{"compound": "TaVPt₆", "space_group": "No. 65", "method": "PBEsol+DMFT", "theoretical band gap [eV]": 0.00}
{"compound": "TiBrCl₂", "space_group": "No. 1", "method": "BEEF-vdW", "net magnetic moment [μB/atom]": 0.25}
{"compound": "TiMoSe₃Te", "space_group": "No. 156", "method": "rVV10", "remark": "without LO-TO splitting", "highest zone-center phonon frequency [cm-1]": 296}
{"compound": "ordered Cs₀.₅Li₀.₅I", "space_group": "No. 129", "system": "-3% [001] uniaxial strain", "method": "GAM", "lowest optical phonon at the zone centre (negative if imaginary) [cm⁻¹]": 12.53, "mean electronic relative permittivity": 3.071, "long-wavelength refractive index (mean over directions)": 1.752, "birefringence (extraordinary less ordinary index)": -0.026}
{"compound": "Cu₂ZnSiSe₂Te₂", "space_group": "No. 42", "method": "r2SCANh", "theoretical smallest direct gap [eV]": 1.004}
{"compound": "ZrSn₂", "space_group": "No. 140", "method": "r2SCAN+D3(BJ)+SOC", "formation energy [eV/atom]": -0.28}
{"compound": "Cs2SrMgBr6", "space_group": "Fm-3m", "method": "AM05+U", "bulk modulus [GPa]": 21}
{"compound": "CaGe₂Ir₂", "space_group": "No. 139", "method": "PBEsol", "density of states within about 0.2 eV of the Fermi level [states/eV per atom]": 0.647, "Drude plasma energy (mean over directions) [eV]": 5.544, "Drude plasma energy (in the basal plane) [eV]": 5.675, "Drude plasma energy (along c) [eV]": 5.272, "resistivity times mean free path, ρλ (mean over directions) [10⁻¹⁶ Ω m²]": 9.940, "resistivity times mean free path, ρλ (in the basal plane) [10⁻¹⁶ Ω m²]": 9.531}
{"compound": "3R-WSe2", "space_group": "R3m", "method": "LDA", "volume [Å³/atom]": 19.6, "experimental value": "WSe2 (P63/mmc): volume 20.15 Å³/atom (diffraction)"}
{"compound": "Zr₆RuIn₂", "space_group": "No. 189", "method": "SevenNet-l3i5 (machine-learned potential)", "formation energy [eV/atom]": -0.30}
{"compound": "NiCoO₂", "space_group": "No. 166", "method": "AM05", "density of states within about 0.2 eV of the Fermi level [states/eV per atom]": 0.592, "mean Fermi velocity [10⁵ m/s]": 2.018}
{"compound": "Hf₃Co", "space_group": "No. 123", "method": "HSE06", "density of states within about 0.2 eV of the Fermi level [states/eV per atom]": 0.728, "mean Fermi velocity [10⁵ m/s]": 3.516}
{"compound": "Ti₆HfAl", "space_group": "No. 187", "system": "under biaxial strain of +1% in the (0001) plane", "method": "r²SCAN", "remark": "without LO-TO splitting", "highest zone-center phonon frequency [cm-1]": 276}
{"compound": "SrMg2P2O8", "space_group": "P-3", "method": "LDA", "remark": "doubtful: it includes the strain energy of another functional's geometry", "formation energy [eV/atom]": -3.04}
{"compound": "CsLi₂Br₃", "space_group": "No. 115", "method": "r²SCAN", "theoretical band gap [eV]": 5.33}
{"compound": "ordered Cd₀.₇₅Hg₀.₂₅Te", "space_group": "No. 160", "method": "r²SCAN", "remark": "without LO-TO splitting", "highest zone-center phonon frequency [cm-1]": 154}